Task: estimate the r²SCAN result for stillwellite-type lead borophosphate.
Answer: refractive index n⊥ for polarisation normal to c 1.841 and refractive index for light polarized along the c axis 1.878

Task: estimate the r²SCAN and r²SCAN+rVV10 result for TeS in P1.
Answer: refractive index with the optical electric field at polar angle 85° from the z-axis and azimuthal angle 100° from the x-axis 3.069, refractive index with the optical electric field at polar angle 78° from the z-axis and azimuthal angle 9° from the x-axis 3.332 and refractive index with the optical electric field at polar angle 13° from the z-axis and azimuthal angle −147° from the x-axis 3.861

Task: estimate the r²SCAN result for Ag2HgSiS4 in Pmn2_1.
Answer: n (E ∥ a) 2.567, nb 2.521 and refractive index for light polarized along the c axis 2.646

Q: What does r²SCAN give for RbGeB3O7 in Pna21?
A: The n (E ∥ a) is 1.556, the nb is 1.563 and the refractive index for light polarized along the c axis is 1.593.

Q: What does r²SCAN give for wurtzite-stannite CZGS in Pmn2_1?
A: The n (E ∥ a) is 2.692, the nb is 2.799 and the refractive index for light polarized along the c axis is 2.837.
When Cu2ZnGeS4 (I-4) is measured, the refractive index is 2.65 (at 886 nm, variable-angle spectroscopic ellipsometry).

Q: What does r²SCAN give for Pb2B2O5 in P1?
A: The refractive index with the optical electric field at polar angle 71° from the z-axis and azimuthal angle −172° from the x-axis is 2.000, the refractive index with the optical electric field at polar angle 62° from the z-axis and azimuthal angle 88° from the x-axis is 2.047 and the refractive index with the optical electric field at polar angle 35° from the z-axis and azimuthal angle −52° from the x-axis is 2.076.

Q: What does r²SCAN give for YSiF7 in P2_1?
A: The refractive index with the optical electric field at polar angle 58° from the z-axis and azimuthal angle 180° from the x-axis is 1.446, the nb is 1.448 and the refractive index with the optical electric field at polar angle 32° from the z-axis and azimuthal angle 0° from the x-axis is 1.458.

Q: What does r²SCAN give for Te2SO7 in Pmn2_1?
A: The n (E ∥ a) is 1.970, the nb is 1.943 and the refractive index for light polarized along the c axis is 1.966.

Q: What does r²SCAN give for Ga4GeS7 in Pc?
A: The nb is 2.248, the refractive index with the optical electric field at polar angle 86° from the z-axis and azimuthal angle 0° from the x-axis is 2.365 and the refractive index with the optical electric field at polar angle 4° from the z-axis and azimuthal angle 180° from the x-axis is 2.399.

Task: estimate the r²SCAN result for InAlSb2 in P-4m2.
Answer: refractive index n⊥ for polarisation normal to c 3.463 and refractive index for light polarized along the c axis 3.457

Task: estimate the r²SCAN result for strontium aluminate in Ama2.
Answer: n (E ∥ a) 1.659, nb 1.663 and refractive index for light polarized along the c axis 1.656
Experiment gives SrAl2O4 (P21) a refractive index of 1.663 (at 589 nm, greatest principal value) and a refractive index of 1.649 (at 589 nm, least principal value).

Q: What does r²SCAN give for ZnInAlS4 in I-4?
A: The refractive index n⊥ for polarisation normal to c is 2.263 and the refractive index for light polarized along the c axis is 2.250.

Q: What does r²SCAN give for SrSi6N8 in Imm2?
A: The n (E ∥ a) is 2.049, the nb is 2.065 and the refractive index for light polarized along the c axis is 2.102.

Task: estimate the r²SCAN result for SrAg2SnSeS3 in P1.
Answer: refractive index with the optical electric field at polar angle 88° from the z-axis and azimuthal angle −131° from the x-axis 2.401, refractive index with the optical electric field at polar angle 55° from the z-axis and azimuthal angle 137° from the x-axis 2.635 and refractive index with the optical electric field at polar angle 36° from the z-axis and azimuthal angle −38° from the x-axis 2.721

Task: estimate the r²SCAN result for Mg2VN3 in Cmc2_1.
Answer: n (E ∥ a) 2.369, nb 2.338 and refractive index for light polarized along the c axis 2.447

Task: estimate the r²SCAN result for LiHgPO4 in P-42_1m.
Answer: refractive index n⊥ for polarisation normal to c 1.873 and refractive index for light polarized along the c axis 1.708

Q: What does r²SCAN give for BaAgP3O9 in P2_12_12_1?
A: The n (E ∥ a) is 1.632, the nb is 1.633 and the refractive index for light polarized along the c axis is 1.639.

Q: What does r²SCAN give for Bi2MgHfO6 in R3?
A: The refractive index n⊥ for polarisation normal to c is 2.291 and the refractive index for light polarized along the c axis is 2.235.

Q: What does r²SCAN give for Ag2CdGeS4 in Pna21?
A: The n (E ∥ a) is 2.483, the nb is 2.491 and the refractive index for light polarized along the c axis is 2.534.

Q: What does r²SCAN give for Sc3VO7 in C222_1?
A: The n (E ∥ a) is 2.371, the nb is 2.436 and the refractive index for light polarized along the c axis is 2.420.

Task: estimate the r²SCAN result for Ga3BN4 in Cm.
Answer: refractive index with the optical electric field at polar angle 62° from the z-axis and azimuthal angle 180° from the x-axis 2.304, nb 2.311 and refractive index with the optical electric field at polar angle 28° from the z-axis and azimuthal angle 0° from the x-axis 2.351

Task: estimate the r²SCAN result for Ba2Sr3CaMg2Si4O16 in Pm.
Answer: refractive index for light polarized along the c axis 1.761, nb 1.761 and n (E ∥ a) 1.802

Task: estimate the r²SCAN and r²SCAN+rVV10 result for SrIn(BF4)F2 in P1.
Answer: refractive index with the optical electric field at polar angle 26° from the z-axis and azimuthal angle −96° from the x-axis 1.520, refractive index with the optical electric field at polar angle 66° from the z-axis and azimuthal angle 59° from the x-axis 1.534 and refractive index with the optical electric field at polar angle 80° from the z-axis and azimuthal angle 153° from the x-axis 1.569

Q: What does r²SCAN and r²SCAN+rVV10 give for selenium(IV) oxide in P2_12_12_1?
A: The n (E ∥ a) is 2.073, the nb is 1.824 and the refractive index for light polarized along the c axis is 2.113.
Measurements on SeO2 (P42/mbc) find a refractive index of 1.76 (at 589 nm, in the basal plane) and a refractive index of 1.76 (at 589 nm).

Task: estimate the r²SCAN result for Ca2SnGeN4 in Pmn2_1.
Answer: n (E ∥ a) 2.486, nb 2.243 and refractive index for light polarized along the c axis 2.326

Q: What does r²SCAN give for LaSiO3F in P-62c?
A: The refractive index n⊥ for polarisation normal to c is 1.765 and the refractive index for light polarized along the c axis is 1.764.

Task: estimate the r²SCAN result for TaSeO5 in P1.
Answer: refractive index with the optical electric field at polar angle 80° from the z-axis and azimuthal angle 146° from the x-axis 1.842, refractive index with the optical electric field at polar angle 61° from the z-axis and azimuthal angle −118° from the x-axis 1.869 and refractive index with the optical electric field at polar angle 31° from the z-axis and azimuthal angle 38° from the x-axis 1.925

Task: estimate the r²SCAN and r²SCAN+rVV10 result for Sr4OI6 in P63mc.
Answer: refractive index n⊥ for polarisation normal to c 1.979 and refractive index for light polarized along the c axis 1.980

Q: What does r²SCAN give for LaTiSbO6 in P312?
A: The refractive index n⊥ for polarisation normal to c is 2.113 and the refractive index for light polarized along the c axis is 1.949.

Q: What does r²SCAN give for iodine oxide trifluoride in P2_12_12_1?
A: The n (E ∥ a) is 1.754, the nb is 1.663 and the refractive index for light polarized along the c axis is 1.745.

Task: estimate the r²SCAN result for Cd5TeS4 in I-4m2.
Answer: refractive index n⊥ for polarisation normal to c 2.466 and refractive index for light polarized along the c axis 2.432

Task: estimate the r²SCAN and r²SCAN+rVV10 result for SrAu2SnSe4 in I222.
Answer: n (E ∥ a) 2.978, nb 2.469 and refractive index for light polarized along the c axis 2.770